Calculated properties

compound; symmetry; method; calculated bandgap [eV]; measured
cesium metaphosphate; Pnma, #62; hybrid DFT (HSE06); 6.82; -
Li3TlTiSe4; R3m, #160; r2SCAN+rVV10; 2.55; -
HgCdBr4; I-4; HSE06+D3; 3.07; -
XeCl2; I4/mmm; hybrid DFT (HSE06); 4.33; -
Pb2BeO3; R32, #155; DD-r2SCANH with spin-orbit coupling; 4.33; -
tungsten(VI) oxide; R3c, #161; hybrid DFT (HSE06); 3.55; WO3 (phase not stated): band gap 2.8 eV (orthorhombic)
Cd2SeBr2; R-3m; DD-RSH-CAM with spin-orbit coupling; 2.65; -
Ba2ZnTeO6; R-3m, #166; DD-r2SCANH with spin-orbit coupling; 5.06; band gap 3.52 eV (12-layer polytype, powder, UV-visible absorption)